Formula & Space group & Case & measured & Functional & Remark & Result \\
\hline
PtIn2 & Fm-3m & (111) surface, 3.7 Å film & - & DFT-PBEsol & - & surface energy 0.9 J/m² \\
Ti₃Hf₂CN₄ & #166 & - & - & r²SCAN+D3(BJ)-ATM+SOC & - & density of states within about 0.4 eV of the Fermi level 0.353 states/eV per atom \\
HfSe₂ & - & P_Se in a sheet, 12.5% P doping & - & DFT-PBEsol & - & work function 5.5 eV \\
SnPd₂Li & #225 & - & - & DFT-r2SCAN & - & density of states within about 0.2 eV of the Fermi level 0.387 states/eV per atom; mean Fermi velocity 9.049 10⁵ m/s \\
In₂Ti₄CN & #164 & V_In⁰, 32 atoms/cell & - & DFT (LDA) & - & density of states within about 0.4 eV of the Fermi level 0.530 states/eV per atom \\
BiIn₂ & #194 & (112̄0)-oriented surface, d_slab = 5.4 Å & - & PW91 & - & surface energy 0.3 J/m² \\
ilmenite-type LiNbO3 & R-3 & - & LiNbO3 (rhombohedral, R3c): formation enthalpy -1342 kJ/mol (powder, 298 K, oxide melt solution calorimetry with thermochemical cycle) & DFT-PBEsol & doubtful: it includes the strain energy of another functional's geometry & formation energy -2.5 eV per atom \\
ordered AlAs₀.₅Sb₀.₅ & #160 & (112̄0)-oriented surface, d_slab = 10.5 Å & - & WC & - & ionization energy 4.9 eV \\
Zr₄Hf₃ON₆ & #2 & dopants close together & - & DFT-r2SCAN & - & density of states within about 0.4 eV of the Fermi level 0.322 states/eV per atom; interaction energy of the pair (negative for attraction) 0.191 eV \\
In2PAs & Pmn21 & (100) surface, 4.3 Å film & - & DFT-PBEsol & - & ionization energy 5.2 eV \\
3R-MoS₂ & #160 & two-dimensional (2D) nanosheet, N = 3 layers & MoS2 (P63/mmc): electron affinity 4 eV & rSCAN & doubtful & electron affinity 4.6 eV \\
Na3Cl2I & P-3m1 & - & - & DFT-PBE & - & formation energy -1.7 eV per atom \\
ordered Ge₁.₅Si₁.₅N₄ & #146 & C_N (next to 3 Si), 1 in every 16 substituted & - & SevenNet-0 (machine-learned potential) & - & substitution energy 3.0 eV \\
Ni₃IrTi₄Si₄ & #6 & V_Ti⁰ (next to 2 Ir, 4 Ni and 5 Si), 24 atoms/cell & - & DFT (LDA) & - & density of states within about 0.4 eV of the Fermi level 0.710 states/eV per atom \\
SrCsBr₃ & #62 & (100)-oriented surface, d_slab = 16.8 Å & - & PBE+D4 & - & electron affinity 2.4 eV \\
SnGe₂ & #156 & - & - & r²SCAN+SOC & - & density of states within about 0.4 eV of the Fermi level 0.056 states/eV per atom \\
PdPtSi₂ & #31 & Co_Pd, 25% Co doping & - & DFT-r2SCAN & - & density of states within about 0.4 eV of the Fermi level 0.246 states/eV per atom \\
Al₂NP & #160 & (112̄0)-oriented surface, d_slab = 6.9 Å & - & DFT-PBEsol & - & ionization energy 5.3 eV \\
alpha-VSr₂O₄ & - & (001)-oriented surface, d_slab = 18.8 Å & - & DFT-HSE06 & doubtful: this k-mesh is coarse for a metal & work function 2.2 eV \\
WSeTe & #164 & two-dimensional (2D) nanosheet, N = 2 layers & - & rev-vdW-DF2 & - & ionization energy 4.4 eV \\
GaIn₂Se₂S & #8 & - & - & SevenNet-l3i5+D3(BJ) (machine-learned potential) & - & lowest optical phonon at the zone centre (negative if imaginary) 32.54 cm⁻¹ \\
AlScO₃ & #161 & - & AlScO3 (Pnma): longitudinal speed of sound 9.25 km/s (polycrystal, bulk density 4.15 g/cm3); AlScO3 (perovskite, Pnma): transverse speed of sound 5.72 km/s (isotropic aggregate value) & DFT-PBEsol & - & elastic constant C33 250.8 GPa; elastic constant C44 104.1 GPa; highest zone-centre vibration of the computed cell 699.9 cm⁻¹; Poisson's ratio (Hill average) 0.269; longitudinal speed of sound in a polycrystal 8.950 km/s; transverse speed of sound in a polycrystal 5.029 km/s \\
Bi₂Sb₂S₃Te₃ & #8 & two-dimensional (2D) nanosheet, N = 2 layers & - & PBE+D3(BJ) & doubtful & ionization energy 5.2 eV \\
HgCdSSe & #156 & As_Se, 1 in every 9 substituted & - & DFT-PBE & doubtful & net spin moment of the cell 0.001 μB; largest spin moment on one atom 0.000 μB \\
Zr₂HfSe₆ & #148 & two-dimensional (2D) nanosheet, 1 monolayer & - & DFT-PBE & - & calculated smallest direct gap 1.238 eV \\
SnNiAg₂ & - & (100) surface slab, roughly 9 angstroms thick, using the ordered phase's crystallographic axes, outermost nickel atoms replaced by copper & - & DFT-PBEsol & - & density of states within about 0.2 eV of the Fermi level 0.455 states/eV per atom \\
ZnK₄PAs & #160 & (112̄0)-oriented surface, d_slab = 11.3 Å & - & MACE-MPA-0 (machine-learned potential) & - & surface energy 0.3 J/m² \\
TiZrPTe2 & - & neutral Te-on-P antisite (next to 4 Ti and 2 Zr) in a sheet, 20-atom cell, from the pure elements & - & PET-MAD-S 1.6 (machine-learned potential) & - & formation energy 1.5 eV \\
Zr₂HfN₃ & #71 & (001)-oriented surface, d_slab = 9.6 Å & - & DFT-PBEsol & - & density of states within about 0.2 eV of the Fermi level 0.366 states/eV per atom \\
CoFeTi₂O₆ & #146 & - & - & DFT-PBE & doubtful & energy of mixing from TiFeO3 and TiCoO3 in the R-3 structure -17.55 meV/atom \\
Nb₂Hf₃C₅ & #166 & Sc_Hf (site 1 of 2), 11.1% Sc doping & - & r²SCAN+D3(BJ)-ATM & - & density of states within about 0.4 eV of the Fermi level 0.262 states/eV per atom \\
Pd₄NiCo₂Fe & #6 & - & - & vdW-DF-cx & doubtful: it includes the strain energy of another functional's geometry & energy of mixing from FeCo2Ni5 and FeCo2Pd5 in the Pm structure 42.94 meV/atom \\